Simulation summary

According to rigid-ion Morse (force field), TiGeO$_4$ (space group #115) (pressure: 2 GPa) has a volume per atom of 10.8 Å^3/atom.
According to DFT-PBEsol, KScTi$_2$O$_6$ (space group #38) has a volume per atom of 11.7 Å^3/atom.
According to PBE+D3(BJ), ordered In$_{0.25}$Ga$_{0.75}$Te (space group #156) has a volume per atom of 31.1 Å^3/atom.
At the PBE+D3(BJ) level, AlB3N2P2 (space group Pmm2) shows a volume per atom of 12.6 Å^3/atom.
In experiments on K2SeBr6 (Fm-3m) at ambient pressure, the volume is 30.91 Å³/atom (diffraction). At the MACE-MPA-0 (machine-learned potential) level, potassium hexabromoselenate (space group #225) (pressure: 2 GPa) shows a volume per atom of 31.1 Å^3/atom.
At the DFT-PBE level, Au$_2$PdAg (space group #216) shows a volume per atom of 17.3 Å^3/atom.
According to PET-OMAD-S (machine-learned potential), WMoO6 (space group P21) (-1.5% uniaxial strain along [010]) has a volume per atom of 13.6 Å^3/atom.
As measured, AgInSe2 (I-42d) has a volume of 27.27 Å³/atom (diffraction). According to SevenNet-l3i5 (machine-learned potential), chalcopyrite silver indium selenide has a volume per atom of 29.0 Å^3/atom.
According to DFT-r2SCAN, TiNbMo$_4$ (space group #10) (pressure: 1.5 GPa) has a volume per atom of 15.9 Å^3/atom.
As measured, unstrained Cs2GeCl6 (Fm-3m) has a volume of 29.56 Å³/atom (diffraction). At the PET-MAD-S 1.6 (machine-learned potential) level, Cs2GeCl6 (space group Fm-3m) (-0.75% biaxial strain in the (001) plane) shows a volume per atom of 30.3 Å^3/atom.
Experiment gives unstrained Ca2SiO4 (P21/c) a volume of 12.33 Å³/atom (diffraction). At the rigid-ion Morse (force field) level, K2NiF4-type dicalcium silicate (biaxially strained by +2% in the (110) plane) shows a volume per atom of 11.3 Å^3/atom.
Experiment gives ZrGeO4 (I41/a) a volume of 10.41 Å³/atom (diffraction). According to SevenNet-l3i5 (machine-learned potential), zirconium germanate (space group #113) has a volume per atom of 11.5 Å^3/atom.